According to r²SCAN, the (100) surface of AgAl3As2Te2 (space group Fmm2) has a specific surface energy of 0.48 J m-2. According to HSE06, NdPa2O6 (space group P-3m1) (remark: 4f levels left out) has a theoretical bandgap of 0.88 eV. At the r²SCAN level, Y<sub>4</sub>BiS<sub>2</sub> (space group #63) shows an enthalpy of formation of -1.63 eV per atom. At the AMSET without the carriers' screening of phonons (r2SCAN's bands fitted to HSE06's, with spin-orbit coupling) level, Ba<sub>3</sub>AlP<sub>3</sub> (space group #64) shows an electron mobility at 600 K (AMSET) of 7 cm²/(V s), an AMSET power factor at 600 K and optimal electron doping of 2.8 μW/(cm K²), a S (AMSET, n<sub>e</sub> = 10¹⁹ cm⁻³, T = 600 K) of -350 uV/K, a peak n-type ZT at 600 K with an assumed lattice thermal conductivity of 0.15, a μ<sub>e</sub> (AMSET, 600 K, second-best axis) of 5 cm²/(V s) and an inverse electron lifetime due to polar phonons in the impurity-free crystal at 600 K of 308.1 per ps. According to r²SCAN, Zn<sub>2</sub>SiO<sub>4</sub> (zinc orthosilicate) (space group #61) has an enthalpy of formation of -2.22 eV per atom. In experiments on Zn2SiO4 (R-3), the formation enthalpy is -1636.7 kJ/mol (298 K). At the r²SCAN level, UGa<sub>2</sub> (space group #191) shows a maximum on-site magnetic moment of 2.56 μ_B, a magnetization of 0.00 T, an unsigned degree of spin polarisation at E<sub>F</sub> of 0.00 % and an energy of the lowest non-ferromagnetic order relative to the ferromagnetic state of -93.5 meV per magnetic atom. Experiment gives it an ordered moment of 3 μB (for U, neutron diffraction) and a saturation moment per atom of 1.023 μB (4.2 K, saturation magnetization along the easy a axis). At the HSEsol level, In4Se3 (space group Pnnm) shows an average volume per atom of 27.2 Å³ per atom. According to isotropic Eliashberg theory in r2SCAN, MoB<sub>3</sub> (molybdenum triboride) (space group #166) has a superconducting transition temperature from isotropic Eliashberg theory of 0.0 K. According to r2SCAN+rVV10, NdPdBr (space group P-3m1) has an enthalpy of formation of -1.37 eV per atom. At the r2SCAN+U level, Ca<sub>4</sub>Ti<sub>4</sub>O<sub>11</sub> (space group #1) shows a G of 82 GPa and an elastic modulus of 209 GPa. At the r²SCAN level, SrGa<sub>2</sub>N<sub>2</sub> (space group #166) shows a r2SCAN-BTE κ<sub>l</sub> ∥ a at 300 K of 14.41 W m-1 K-1, a b-axis lattice thermal conductivity at 300 K from the Boltzmann transport equation with r2SCAN of 14.41 W m-1 K-1, a c-axis lattice thermal conductivity at 300 K from the Boltzmann transport equation with r2SCAN of 15.89 W m-1 K-1, a phonon mean-free-path at a normalised accumulated thermal conductivity of 0.5 at 300 K (Peierls–Boltzmann equation, r²SCAN) of 35.4 nm, a Tr(κ<sub>L</sub>)/3 of the isotopically pure material at 300 K (BTE, r2SCAN functional) of 15.28 W m-1 K-1 and a four-phonon contribution to the total scattering rate of heat-carrying phonons at 300 K (BTE, r2SCAN) of 5.4 %. At the r²SCAN level, Hf<sub>6</sub>N (space group #162) shows a smallest principal value of the phonon-limited resistivity tensor at 300 K of 58.45 μΩ-cm.